{"compound": "orthorhombic SiS2", "method": "optPBE-vdW", "E_form [eV per atom]": -0.76, "experiment": "formation enthalpy = -250 kJ/mol (298 K, thermochemical tables)"}
{"compound": "MgCu3B", "space_group": "Pm-3m, #221", "system": "on the lattice of MgNi3B", "method": "r2SCAN", "electronic density of states near the Fermi level (within about 0.2 eV) [states/eV per atom]": 0.289, "unscreened plasma energy averaged over polarisation directions [eV]": 5.300, "(ρλ)_avg over directions [10⁻¹⁶ Ω m²]": 12.89}
{"compound": "Hf2NbPt", "space_group": "Fm-3m, #225", "method": "r2SCAN", "E_form [eV per atom]": -0.51}
{"compound": "Ca6GeO8", "space_group": "Fm-3m, #225", "method": "HSE06", "E_form [eV per atom]": -2.80}